The (0001) surface of Sc6Rh8Pb3 in P3m1 was studied in r²SCAN, where its adsorption energy of whole H2O in r2SCAN equals -1.10 eV. In₂AsSe in P4/mmm was studied in r²SCAN, where its density equals 6.71 g/cm³, its energy above competing phases equals 122 meV/atom, its cohesive energy equals 2.96 eV/atom and its states at Fermi level equals 0.22 per eV per atom. zircon-type ScPO4 in I41/amd was studied in r²SCAN, where its volume equals 10.5 Å³ per atom. In the lab, it shows a volume of 10.50 Å³/atom (diffraction). GaNi₄Si₇ in I-42m was studied in r²SCAN, where its net magnetic moment equals 0.00 μB per atom.